Q: What does DFT-PBEsol give for niobium phosphide (NbP) (P-6m2) (-2.25% (10-10) biaxial strain)?
A: The DOS within ~0.2 eV of E_F is 0.302 states/eV per atom, the average Fermi velocity is 3.430 10⁵ m/s, the strain energy per atom is 19.19 meV atom⁻¹ and the average in-plane stress (tensile positive) is -8.543 GPa.

Q: What does WC give for L12 LuAl3 (Pm-3m) (+2% biaxial strain in the (001) plane, other dimensions held)?
A: The DOS within ~0.2 eV of E_F is 0.357 states/eV per atom.

Task: estimate the DFT-PBE result for intermetallic FePtNi2 (Pmm2) (-1.5% (001) biaxial strain).
Answer: DOS within ~0.2 eV of E_F 0.846 states/eV per atom, DOS spin polarization near E_F -57.18 %, maximum local spin moment 3.037 μ_B, strain energy per atom 5.065 meV atom⁻¹ and average in-plane stress (tensile positive) -4.341 GPa

Task: estimate the DFT-r2SCAN result for tin silicide (SnSi2) (P6/mmm) (at p = 3 GPa).
Answer: DOS within ~0.2 eV of E_F 0.490 states/eV per atom and average Fermi velocity 12.55 10⁵ m/s

Task: estimate the DFT-r2SCAN result for Sr2TaSnO6 (P4/mmm) (at 2.5 GPa).
Answer: DOS within ~0.2 eV of E_F 0.200 states/eV per atom

Task: estimate the DFT-PBE result for CdCoO2 (R3m) (remark: not the ground state; doubtful).
Answer: DOS within ~0.2 eV of E_F 0.258 states/eV per atom and DOS spin polarization near E_F -85.75 %

Q: What does DFT-r2SCAN give for FeB2 (P6/mmm)?
A: The DOS within ~0.2 eV of E_F is 0.628 states/eV per atom, the average Fermi velocity is 3.370 10⁵ m/s, the DOS spin polarization near E_F is -49.16 % and the maximum local spin moment is 0.914 μ_B.

Q: What does BLYP give for MoHfCN (R3m)?
A: The DOS within ~0.2 eV of E_F is 0.434 states/eV per atom and the average Fermi velocity is 4.722 10⁵ m/s.

Q: What does DFT-r2SCAN give for hafnium palladium nickel silicide (HfPd2NiSi4) (Pm)?
A: The DOS within ~0.2 eV of E_F is 0.457 states/eV per atom.

Q: What does LAK give for calcium gallium hydride (CaGa2H2) (P-3m1) (same cell size and shape as BaGa2H2)?
A: The DOS within ~0.2 eV of E_F is 0.041 states/eV per atom.

Task: estimate the DFT-PBEsol result for intermetallic Li2MgCd (P63/mmc).
Answer: DOS within ~0.2 eV of E_F 0.460 states/eV per atom, elastic stiffness constant C11 50.58 GPa, elastic stiffness constant C12 38.17 GPa, elastic stiffness constant C13 9.47 GPa, elastic stiffness constant C33 41.24 GPa and elastic stiffness constant C44 -2.38 GPa

Task: estimate the DFT-PBE result for Nb2CN (R-3m) (-0.75% biaxial strain in the (10-10) plane).
Answer: DOS within ~0.2 eV of E_F 0.315 states/eV per atom and average Fermi velocity 7.276 10⁵ m/s

Q: What does DFT-PBE give for hafnium molybdenum nitride (HfMoN2) (P4/mmm) (same cell size and shape as TiMoN2)?
A: The DOS within ~0.2 eV of E_F is 0.559 states/eV per atom and the average Fermi velocity is 5.502 10⁵ m/s.

Q: What does TPSS give for face-centered cubic Pt?
A: The DOS within ~0.2 eV of E_F is 1.794 states/eV per atom and the average Fermi velocity is 4.265 10⁵ m/s.

Q: What does optB88-vdW give for lithium barium nitride (LiBa3N) (P63/mmc)?
A: The DOS within ~0.2 eV of E_F is 0.676 states/eV per atom.

Task: estimate the DFT-PBE result for manganese cobalt phosphide (MnCoP) (P-62m).
Answer: DOS within ~0.2 eV of E_F 0.534 states/eV per atom and maximum local spin moment 2.686 μ_B

Task: estimate the DFT-r2SCAN result for InGaPBi (R3m).
Answer: DOS within ~0.2 eV of E_F 0.021 states/eV per atom

Task: estimate the DFT-PBEsol result for TaSiC2 (P63mc) (+3% uniaxial strain along [1-100]).
Answer: DOS within ~0.2 eV of E_F 0.358 states/eV per atom

Q: What does DFT-PBE give for tantalum niobium oxide (TaNbO4) (Cmmm)?
A: The DOS within ~0.2 eV of E_F is 0.480 states/eV per atom.

Task: estimate the DFT-PBE result for Sn2GeSi (Pmm2) (remark: doubtful).
Answer: DOS within ~0.2 eV of E_F 0.072 states/eV per atom

Task: estimate the DFT-PBEsol result for tantalum niobium carbide (Ta4NbC5) (R-3m).
Answer: DOS within ~0.2 eV of E_F 0.339 states/eV per atom

Task: estimate the DFT (LDA) result for Pd2GeSi (P21) (+2.4% (001) biaxial strain).
Answer: DOS within ~0.2 eV of E_F 0.334 states/eV per atom

Measurements on unstrained PtMn (P4/mmm) find an ordered moment of 4.3 μB (powder, for Mn, 295 K, neutron diffraction).
Task: estimate the DFT-PBEsol result for PtMn (P4/mmm) (-1% biaxial strain in the (110) plane) (remark: not the ground state).
Answer: DOS within ~0.2 eV of E_F 0.628 states/eV per atom, average Fermi velocity 4.769 10⁵ m/s, DOS spin polarization near E_F -8.04 %, maximum local spin moment 3.610 μ_B, strain energy per atom 2.750 meV atom⁻¹ and average in-plane stress (tensile positive) -2.845 GPa

Task: estimate the DFT-r2SCAN result for Ni4SiGe3 (Pm) (+2% (001) biaxial strain).
Answer: DOS within ~0.2 eV of E_F 0.279 states/eV per atom